First-principles data

formula; space group; case; functional; remark; result; observed
K2PbSe2O8; R-3m; -; TPSSh; -; computed bandgap 4.8 eV; -
LaZrZn2Sb2; P-3m1, trigonal; -; AM05; doubtful: it relaxed to a cell whose proportions differ from the given one's by over 8%; mean atomic volume 22 Å³/atom; -
Hf2ZrC2; R-3m; -; DFT-LDA; -; density of states within about 0.2 eV of the Fermi energy 0.428 states/eV per atom; -
InAlSb2; P-4m2, tetragonal; -1.6% biaxial strain in the (001) plane; PET-MAD-S 1.6+D3(BJ) (machine-learned potential); -; lowest optical phonon frequency at Γ (imaginary shown as negative) 35.46 cm^-1; -
Ta2C (ditantalum carbide); R-3m, rhombohedral; on the lattice of Zr2C; DFT (PBEsol); -; "density of states within about 0.2 eV of the Fermi energy 0.602 states/eV per atom; Fermi-surface average of vF 2.738 10⁵ m/s; Drude plasma energy ħω_p averaged over directions 2.442 eV; ab-plane unscreened plasma frequency 2.312 eV; mean ρ0 × λ over crystal directions 24.59 10⁻¹⁶ Ω m²; bulk resistivity × MFP, basal plane 29.91 10⁻¹⁶ Ω m²"; -
Mg2EuAs2; P-3m1; -; r²SCAN+SOC; -; magnetic moment per atom 1.4 Bohr magnetons per atom; -
ScInS2; R3m, rhombohedral; -3.6% biaxial strain in the (0001) plane; BLYP; -; mean atomic volume 23 Å³/atom; -
zinc-blende CdSe; F-43m; +2.4% biaxial strain in the (110) plane; PET-OMAD-S (machine-learned potential); -; mean atomic volume 29 Å³/atom; unstrained CdSe (P63mc): volume = 28.05 Å³/atom (diffraction)